crystal	space group	functional	average volume per atom [Å³/atom]	experiment
RbTmSnI6	P312	r²SCAN+rVV10	46.0	-
Cs$_2$RaBr$_4$	I$\bar{4}$2d, tetragonal	r²SCAN+rVV10	39.3	-
HgCdSe2	I-42d	r²SCAN+rVV10	28.7	-
Cu$_3$Fe$_2$(SeO$_3$)$_6$	P2$_1$/c, monoclinic	r²SCAN+U	13.4	volume = 13.42 Å³/atom (293 K, diffraction)